DFT results

In the lab, TiOCl (Pmmn) shows a = 3.354 Å (295 K, powder X-ray Rietveld refinement, on the paper's own axes) and a density of 3.14 g/cm³ (orthorhombic). With r2SCAN+D3(BJ), we obtain for titanium(III) oxychloride (TiOCl) (Pmmn) a lattice constant a of 3.247 Å, a lattice constant b of 4.003 Å, a lattice constant c of 7.403 Å, a density of 3.428 g/cm³, a mean distance to the nearest neighbour of 2.139 Å and a mean spacing of the layers of 7.403 Å. When Sc2O3 (Ia-3) is measured, the density is 3.864 g/cm³ (powder, given as specific gravity). Calculations on A-type scandium oxide with DFT (PBEsol) yield a lattice constant a of 3.356 Å, a lattice constant c of 5.538 Å, a density of 4.240 g/cm³, a mean distance to the nearest neighbour of 2.093 Å and a shortest distance between two atoms of 2.022 Å. Calculations on In3Ga2P4As (Imm2) with DFT (PBEsol) yield a lattice constant a of 4.049 Å, a lattice constant b of 4.060 Å, a lattice constant c of 28.84 Å, a density of 4.783 g/cm³, a mean distance to the nearest neighbour of 2.455 Å and a shortest distance between two atoms of 2.397 Å. With DFT (PBE), we obtain for V substituting for Ta in Ta2NbAl9 (Fmmm) (1 in 6) a lattice constant a of 5.440 Å, a lattice constant b of 8.566 Å, a lattice constant c of 16.32 Å, a mean distance from the doped site to its 12 nearest neighbours of 2.800 Å and a change in volume per atom of -0.751 %. Measurements on CaF2 (CaF2 type, Fm-3m) find a density of 3.18 g/cm³. With DFT (r2SCAN), we obtain for calcium fluoride (CaF<sub>2</sub>) (Pmc2<sub>1</sub>) a lattice constant a of 3.475 Å, a lattice constant b of 4.138 Å, a lattice constant c of 5.914 Å, a density of 3.049 g/cm³, a mean distance to the nearest neighbour of 2.266 Å and a shortest distance between two atoms of 2.206 Å. With PBE+D3(BJ), we obtain for Mo2SSeTe2 (P3m1) a lattice constant a of 3.343 Å and a lattice constant c of 13.01 Å. Experiment gives unstrained SrCu5 (P6/mmm) a = 5.261, c = 4.058 Å (diffraction). Calculations on SrCu<sub>5</sub> (P6/mmm) (at a (0001) biaxial strain of +3%) with DFT (PBE) yield a lattice constant a of 5.464 Å and a lattice constant c of 3.924 Å. With DFT (PBEsol), we obtain for a Ga<sub>Ge</sub> center (site 1 of 2) in a sheet of GeAsSe (Ga doping level: 25%) a lattice constant a of 5.049 Å, a lattice constant b of 10.29 Å, a height between the outermost atoms of 3.498 Å, a mean distance from the doped site to its 4 nearest neighbours of 2.447 Å and a change in area per atom of 1.434 %. With DFT (LDA), we obtain for ScIn<sub>3</sub>Te<sub>4</sub> (I-42m) a lattice constant a of 8.217 Å, a lattice constant c of 6.896 Å, a density of 6.418 g/cm³, a mean distance to the nearest neighbour of 2.944 Å and a shortest distance between two atoms of 2.774 Å. Experimentally, AuTl2 (I4/mcm) has a = 7.07, c = 5.55 Å (CuAl2 type (C16), metastable, splat cooled). Calculations on AuTl<sub>2</sub> (I4/mcm) with DFT (PBE) yield a lattice constant a of 7.431 Å, a lattice constant c of 5.756 Å, a density of 12.66 g/cm³, a mean distance to the nearest neighbour of 3.065 Å and a mean distance from Tl to its 15 nearest neighbours of 3.569 Å. Calculations on an O<sub>N</sub> center in GaBNP (P-6m2) (on 1 of 9 sublattice sites) with PBE+D3(BJ) yield a lattice constant a of 3.201 Å, a lattice constant c of 6.482 Å, a mean distance from the doped site to its 3 nearest neighbours of 1.915 Å and a change in volume per atom of -3.554 %. Calculations on a Ni<sub>Pb</sub> center in Ba<sub>2</sub>TiPbO<sub>6</sub> (Fm-3m) (on 1 of 4 sublattice sites) with DFT (PBEsol) yield a lattice constant a of 8.203 Å, a mean distance from the doped site to its 6 nearest neighbours of 1.947 Å and a change in volume per atom of -1.951 %. In experiments on Ni2MgSn (Fm-3m), a = 6.097 Å (D0_3). Calculations on L21 Ni<sub>2</sub>MgSn with DFT (PBEsol) yield a lattice constant a of 6.092 Å, a density of 7.649 g/cm³, a mean distance to the nearest neighbour of 2.638 Å and a shortest distance between two atoms of 2.638 Å. Calculations on a Te<sub>I</sub> center (next to 3 Pb) in PbSnI<sub>4</sub> (R-3m) (Te doping level: 25%) with PBE+D3(BJ) yield a lattice constant a of 4.373 Å, a lattice constant c of 41.59 Å, a mean distance from the doped site to its 3 nearest neighbours of 3.044 Å and a change in volume per atom of -6.954 %. With DFT (PBEsol), we obtain for ordered In<sub>0.75</sub>Ga<sub>0.25</sub>N (P3m1) a lattice constant a of 3.450 Å and a lattice constant c of 11.25 Å. Calculations on C substituting for N in GaN (Cmc21) (under +1.2% of biaxial strain in the (11-20) plane, 12.5% C) with DFT (LDA) yield a lattice constant a of 3.140 Å, a lattice constant b of 5.531 Å, a lattice constant c of 5.206 Å, a mean distance from the doped site to its 4 nearest neighbours of 1.949 Å and a change in volume per atom of 0.240 %.